Cd2HgS3 (P-4m2) by PBEsol → volume 24.9 Å³/atom
La2Pb2S3OCl2 (Pm) by SevenNet-0+D3(BJ) (machine-learned potential) → volume 29.3 Å³/atom
monoclinic Ba₂LaZrO₆ (#12), -1.6% uniaxial strain along [010] by r2SCAN → volume 16.7 Å³/atom
tetragonal Ga₄PAs₂Sb (#82), -3% uniaxial strain along [110] by HSE06 → volume 23.2 Å³/atom
rhombohedral Cd₃GeI₈ (#166) by LDA → volume 33.7 Å³/atom
rhombohedral InBPSb (#160) by PBEsol → volume 20.5 Å³/atom
SnNb2O6 (C2/c) by PBEsol → volume 12.9 Å³/atom; vs measured: volume = 12.87 Å³/atom (diffraction)
monoclinic RbAsS₂ (#9), +2% biaxial strain in the (010) plane by SCAN+rVV10 → volume 31.7 Å³/atom